monoclinic chromic sulfide (Cr2S3) (C2/m) was studied in r2SCAN+rVV10, where its magnetization M equals 0.00 μB/atom.
orthorhombic BaCdTi2O6 (Pmc21) was studied in r2SCAN, where its mass density equals 5.96 g cm⁻³, its decomposition energy (negative if stable) equals 71 meV per atom and its energy of cohesion equals 5.86 eV atom⁻¹.
trigonal BaRhH2 (P3121) was studied in r2SCAN+rVV10, where its magnetization M equals 0.00 μB/atom.
Within r2SCAN+rVV10, Cd2GeSiAs4 (I-4) (temperature: 300, grain: 50) is found to have a maximum directional lattice thermal conductivity at 300 K from the Boltzmann transport equation with r2SCAN of 6.96 W m⁻¹ K⁻¹, a minimum principal component of κ_ph(300 K) from the BTE at the r²SCAN level of 6.33 W m⁻¹ K⁻¹, a ratio of maximum to minimum directional lattice thermal conductivity at 300 K from the Boltzmann transport equation with the r2SCAN functional of 1.10, a directionally averaged lattice thermal conductivity κ_l at 300 K for a monoisotopic composition (Peierls–Boltzmann equation, r2SCAN) of 6.83 W m⁻¹ K⁻¹, an average phonon linewidth-to-frequency ratio at 300 K from the Boltzmann transport equation with r2SCAN of 1.2 % and a mean free path above which phonons carry half of the heat at 300 K (Boltzmann transport, r²SCAN) of 216.2 nm.
Within r2SCAN+rVV10, C15 LuRh2 (Fd-3m) is found to have a formation enthalpy of -0.79 eV atom⁻¹.
Within r2SCAN, tetragonal FePd2H2 (I4/mmm) is found to have a mean atomic volume of 10.0 Å³ per atom.
wolframite-type magnesium molybdate was studied in r2SCAN, where its mean atomic volume equals 10.9 Å³ per atom. When MgMoO4 (C2/m) is measured, the volume is 13.23 Å³/atom (293 K, diffraction).
Within r2SCAN+rVV10, cubic BaPdSi (P213) is found to have a magnetization M of 0.00 μB/atom.